r²SCAN gives Rb2RuI6 (Fm-3m) a maximum local spin moment of 1.449 μB.

DFT-LDA gives K2NiF4-type Sr₂FeO₄ (spins 90° spiral) a maximum local spin moment of 2.568 μB. Measurements on Sr2FeO4 (I4/mmm) find an ordered moment of 2.65 μB (for Fe, 1.8 K, neutron powder diffraction).

GGA-PBEsol gives MnAg₂Sn (Fm-3m) (on the lattice of MnPd2Sn) a maximum local spin moment of 3.673 μB.

MS0 predicts that CrSnO₂ (P6₃/mmc) (spins parallel) has a maximum local spin moment of 2.865 μB.

HSE gives Ge2MnSe4 (C2/m) (spins up-up-down) a maximum local spin moment of 3.957 μB.

OFR2 gives CsErO₂ (R-3m) a maximum local spin moment of 2.866 μB.

HSE gives MgMn2Sn2O5 (Cm) (remark: not the ground state) a maximum local spin moment of 4.184 μB.

PBEsol+SOC predicts that YMn₂O₆ (P-31m) has a maximum local spin moment of 2.389 μB and a largest orbital moment magnitude on any atom of 0.024 μB.

HSE gives Na2AlFeO4 (P2/m) a maximum local spin moment of 4.199 μB.

TM gives UPt (Cmcm) (+3.6% biaxial strain in the (001) plane, other dimensions held) (remark: doubtful: a label or description may not fit the structure that was computed) a maximum local spin moment of 1.635 μB.

r²SCAN predicts that NaMoTl₂F₆ (Fm-3m) has a maximum local spin moment of 2.561 μB.

HSE gives CsMnC₃N₃ (Fm-3m) a maximum local spin moment of 1.775 μB.

GGA-PBEsol gives H₄MnAs₃NS₆ (R3) (+1.5% biaxial strain in the (0001) plane) a maximum local spin moment of 4.183 μB, an E_strain of 1.714 meV/atom and a ⟨σ∥⟩ (tension positive) of 1.042 GPa.

HSE predicts that NiFe₂Se₄ (C2/m) (remark: doubtful) has a maximum local spin moment of 3.274 μB.

HSE gives CrGeF₄ (C2/c) (remark: not the ground state) a maximum local spin moment of 3.299 μB.

r²SCAN predicts that RuGaCl₆ (R-3) (-3% biaxial strain in the (0001) plane) has a maximum local spin moment of 0.744 μB, an E_strain of 9.519 meV/atom and a ⟨σ∥⟩ (tension positive) of -2.641 GPa.